We ran MGGAC on rhombohedral ordered In₀.₂Al₀.₈P₀.₆As₀.₄ (R3m, No. 160) and found that its reciprocal of the direction-averaged inverse hole effective mass is 0.428 m₀.
When chalcopyrite CuTlSe₂ is calculated with r2SCAN, the cell volume per atom is 26 A^3/atom. As measured, it has a volume of 24.81 Å³/atom (diffraction).
We ran HSE06 on tetragonal TiRuIr₆ (P4/mmm, No. 123) and found that its formation energy per atom is -0.4 eV atom⁻¹.
When orthorhombic FrPdO₂ (Cmcm, No. 63) is calculated with HISS, the calculated E_g is 0.0 eV.
When rhombohedral LuAgSSe (R3̄m, No. 166) ((112̄0) biaxial strain, ε = +3%) is calculated with r²SCAN+D3(BJ), the strain energy is 7.504 meV atom⁻¹ and the direction-averaged in-plane stress σ_ip (positive for tension) is 1.782 GPa.
We ran LDA on cubic zirconium trialuminide (pressure: 12 GPa) and found that its softest optical mode frequency at q = 0 (negative if unstable) is 248.6 1/cm.
We ran PET-OMat-S (machine-learned potential) on tetragonal ordered Mg₀.₅Zn₀.₅O (P4̄m2, No. 115) ((001) biaxial strain, ε = +2%) and found that its cell volume per atom is 12 A^3/atom.
When monoclinic Sr₂Sc₃InO₈ (Cm, No. 8) ((100) biaxial strain, ε = +0.75%) is calculated with HSE06, the cell volume per atom is 13 A^3/atom.
We ran HSE06 on ZnZrRh (P4/nmm) and found that its calculated E_g is 0.0 eV.
We ran r²SCAN+D3(BJ)-ATM on monoclinic yttrium niobate (C2/m, No. 12) and found that its formation energy per atom is -3.4 eV atom⁻¹.
When V6MoW3 (Amm2) is calculated with HISS, the cell volume per atom is 14 A^3/atom.
When tetragonal YAsO₂F₂ (P4̄m2, No. 115) is calculated with HSE06 (remark: doubtful: it includes the strain energy of another functional's geometry), the formation energy per atom is -2.5 eV atom⁻¹.
When CaInICl2 (Cmc21) is calculated with vdW-DF-cx, the cell volume per atom is 31 A^3/atom.
When rhombohedral In₆WO₁₂ (R3̄, No. 148) (-3.6% axial strain in the [0001] direction) is calculated with PBEsol, the calculated E_g (direct) is 2.239 eV.
We ran MACE-MPA-0 (machine-learned potential) on Sr2TiPbO6 (C2/m) and found that its cell volume per atom is 14 A^3/atom.
We ran SevenNet-l3i5 (machine-learned potential) on tetragonal Ca₃ZnSn₂ (P4/mmm, No. 123) and found that its cell volume per atom is 27 A^3/atom.
When tetragonal CsHI₂ (I4/mcm, No. 140) is calculated with MACE-MPA-0 (machine-learned potential), the cell volume per atom is 44 A^3/atom.
When monoclinic ordered AgAl₀.₅In₀.₅O₂ (C2/m, No. 12) is calculated with PBEsol (remark: doubtful: it relaxed to a cell whose proportions differ from the given one's by over 8%), the formation energy per atom is -1.5 eV atom⁻¹.
When hexagonal Hf₂GaC (P6₃/mmc, No. 194) is calculated with PBEsol, the formation energy per atom is -0.8 eV atom⁻¹.
When RbK4CuSb2 (R-3m) is calculated with PBEsol+D4+SOC, the electron effective mass is 0.19 m₀.
When orthorhombic Ba₂SrO₃ (Cmcm, No. 63) (pressure: 4.5 GPa) is calculated with LDA, the cell volume per atom is 17 A^3/atom.
We ran PBEsol on AgAu (Pmma) (remark: without LO-TO splitting) and found that its highest-frequency Γ mode without LO–TO splitting is 166 1/cm.
When tetragonal Ba₂SrNSb (P4/mmm, No. 123) is calculated with PET-MAD-S 1.6+D3(BJ) (machine-learned potential), the bulk modulus B is 46 GPa.
When orthorhombic Rb₂ZrClI₂Br₃ (Fmm2, No. 42) is calculated with HSE06, the volumetric mass density is 3.752 g/cc, the mean nearest-neighbour distance is 2.923 Å, the unit-cell parameter a is 11.17 Å, the b lattice parameter is 11.49 Å, the unit cell dimension c is 10.92 Å and the mean nearest-neighbour (NN) separation for bromine is 2.619 Å.
When orthorhombic SnSi₂C₃ (Imm2, No. 44) is calculated with PBE0-1/3, the calculated E_g is 3.1 eV.
When tetragonal MgGa₂SiN₄ (I4̄2m, No. 121) ((001) biaxial strain, ε = +3%) is calculated with r2SCAN, the cell volume per atom is 11 A^3/atom.
We ran HSE06 on MgAg2Cu (I4/mmm) (+2.4% biaxial strain in the (110) plane) and found that its cell volume per atom is 17 A^3/atom.
When ScTiIrGa (P4mm) is calculated with r2SCAN, the unit-cell parameter a is 2.998 Å, the unit cell dimension c is 7.355 Å, the volumetric mass density is 8.909 g/cc and the mean nearest-neighbour distance is 2.727 Å.
When SrRu2P2 (I4/mmm) is calculated with PBEsol, the cell volume per atom is 18 A^3/atom.
When monoclinic SrPb₂Br₅Cl (Cm, No. 8) is calculated with DD-r²SCANH, the calculated E_g is 5.3 eV.
When orthorhombic Rb₄HCl₃ (Cmmm, No. 65) (pressure: 2 GPa) is calculated with M11, the calculated E_g is 9.3 eV.
We ran PBEsol on Ru2Cu2Co (Immm) (on the lattice of Ru2Rh2Co) (remark: without LO-TO splitting) and found that its highest-frequency Γ mode without LO–TO splitting is 230 1/cm.